Computed values

Q: What does SevenNet-l3i5+D3(BJ) (machine-learned potential) give for SnSSe in C2/m?
A: The ΔE relative to the Cm ordered structure (50% unlike pairs) is -5.584 meV/atom.

Task: estimate the DFT (PBE) result for MgNi3B2 in P6422.
Answer: total magnetic moment per atom 0.00 Bohr magnetons per atom

Q: What does PET-OMAD-S (machine-learned potential) give for TaW in P3m1?
A: The atomic volume is 17.1 Å³ per atom.

Q: What does revTPSS give for Cu2GaAlO4 in P-3m1 (uniaxially strained by -1% along [11-20])?
A: The effective mass of electrons is 0.54 m₀.

Task: estimate the DFT (PBE) result for HgMgSeTe in Pmm2.
Answer: density 5.597 g/cm³, average nearest-neighbor distance 2.699 angstrom, a-axis length 4.517 angstrom, length of lattice vector b 4.522 angstrom, c-axis length 6.267 angstrom and average distance from the Mg site to its 4 nearest neighbors 2.711 angstrom

Q: What does PET-OMat-S (machine-learned potential) give for FePtNi in P3m1 (-1% isotropic strain within the (0001) plane)?
A: The atomic volume is 12.9 Å³ per atom.

Task: estimate the DFT (PBE) result for BaCaAsI in Pmm2 (remark: without LO-TO splitting).
Answer: highest Γ-point phonon frequency 224 cm^-1

Q: What does DFT (r2SCAN) give for Cd3Hg3Be5ZnS12 in P31m (-4.5% isotropic strain within the (0001) plane)?
A: The calculated smallest direct gap is 0.726 eV.

Task: estimate the r2SCAN+rVV10 result for ScNbZr2F6 in Amm2 (at 3 GPa).
Answer: atomic volume 13.4 Å³ per atom

Task: estimate the DFT (PBE) result for ordered Sn0.5Ge0.5 in P63/mmc.
Answer: average band velocity magnitude at E_F 9.214 10⁵ m/s

Task: estimate the hybrid DFT (HSE06) result for AgCu2Cl3 in I-4m2.
Answer: calculated smallest direct gap 2.068 eV

Task: estimate the DFT (PBEsol) result for VSnS4 in Cmmm.
Answer: a-axis length 8.041 angstrom, length of lattice vector b 8.058 angstrom, c-axis length 3.734 angstrom, density 4.090 g/cm³, average nearest-neighbor distance 2.373 angstrom and shortest V nearest-neighbour distance 2.337 angstrom

Task: estimate the DFT (PBEsol) result for MnGe2 in I4/mcm.
Answer: total magnetic moment per atom 0.48 Bohr magnetons per atom

Q: What does DFT (PBEsol) give for CuO in Cmc21?
A: The calculated band gap E_g is 0.00 eV.

Q: What does DFT (PBEsol) give for ZrTiO4 in Cmmm (+1.6% biaxial strain in the (100) plane, other dimensions held)?
A: The lowest zone-center optical phonon frequency (negative if imaginary) is -245.8 cm^-1.

Task: estimate the optB88-vdW result for Ni2AgSn in Fm-3m (+2.4% isotropic strain within the (111) plane) (remark: doubtful: it includes the strain energy of another functional's geometry).
Answer: energy relative to the unstrained structure 3.156 meV/atom

Task: estimate the DFT (PBE) result for ordered Ge0.8Si0.2 in Imma (-1.5% isotropic strain within the (001) plane).
Answer: calculated band gap E_g 0.30 eV
In the lab, unstrained Ge0.8Si0.2 (alloy, Fd-3m) shows a band gap of 0.86 eV (single crystal).

Q: What does PET-OMat-S+D3(BJ) (machine-learned potential) give for LaBiFe2O6 in R3?
A: The bulk modulus B is 134 GPa.

Q: What does DFT (PBE) give for Pd3AlPb2Br2 in Imm2 (remark: doubtful: the k-mesh, or the interpolation on it, may be too coarse)?
A: The density of electronic states g(E) within roughly 0.2 eV on either side of the Fermi level is 0.352 states/eV per atom.

Q: What does DFT (PBE) give for YTe in F-43m?
A: The atomic volume is 40.4 Å³ per atom.
Experimentally, YTe (Fm-3m) has a volume of 28.30 Å³/atom (diffraction).

Q: What does DFT (r2SCAN) give for an ultrathin sheet of TiSnS4?
A: The calculated band gap E_g is 0.40 eV.

Q: What does GFN1-xTB (tight binding) give for Pb4SnSe5 in I4/mmm (+3% isotropic strain within the (001) plane)?
A: The atomic volume is 26.7 Å³ per atom.

Task: estimate the DFT (PBE) result for Lu2CoIn3 in P63/mmc (without spin polarization) (remark: doubtful: it includes the strain energy of another functional's geometry).
Answer: ΔE vs. the FM-initialized calculation 0.40 meV per Co atom

Q: What does DFT (PBEsol) give for MgZnAl4S8 in F-43m?
A: The G_H is 40.06 GPa, the modulus of elasticity (Hill average) is 104.4 GPa, the elastic stiffness coefficient c11 is 118.9 GPa, the elastic stiffness coefficient c12 is 73.43 GPa and the elastic stiffness coefficient c44 is 58.55 GPa.

Task: estimate the LAK result for Ba2ZrTiO6 in P4/mmm (-1.5% isotropic strain within the (001) plane).
Answer: calculated band gap E_g 2.35 eV
When unstrained Ba2ZrTiO6 (alloy, Pm-3m) is measured, the band gap is 3.3 eV (diffuse reflectance).

Task: estimate the DFT (PBE) result for MgCuO2 in P-6m2.
Answer: lowest zone-center optical phonon frequency (negative if imaginary) 204.8 cm^-1

Q: What does DFT (PBE) give for CoCu2Al in P4/mmm?
A: The density of electronic states g(E) within roughly 0.2 eV on either side of the Fermi level is 0.899 states/eV per atom, the average band velocity magnitude at E_F is 2.603 10⁵ m/s, the spin polarization P close to the Fermi level is -57.12 % and the maximum site-projected spin moment is 1.307 μ_B.

Task: estimate the EAM (force field) result for CoAg2Al3 in P3m1 (remark: doubtful: it relaxed to a cell whose proportions differ from the given one's by over 8%).
Answer: lowest zone-center optical phonon frequency (negative if imaginary) 41.07 cm^-1

Q: What does DFT (PBEsol) give for LiAlC in P63/mmc?
A: The directionally averaged hole effective mass (harmonic mean) is 0.608 m₀.

Q: What does DFT (PBE) give for AuInSn2 in P-3m1?
A: The a-axis length is 4.508 angstrom, the c-axis length is 6.217 angstrom, the density is 8.337 g/cm³ and the average nearest-neighbor distance is 2.922 angstrom.

Q: What does CHGNet 0.3.0 (machine-learned potential) give for LiTi8O13 in R-3 (8 GPa)?
A: The atomic volume is 10.4 Å³ per atom.

Q: What does LAK give for Ti3CN2 in Immm (remark: doubtful: it includes the strain energy of another functional's geometry)?
A: The ΔE_f is -1.57 eV per atom.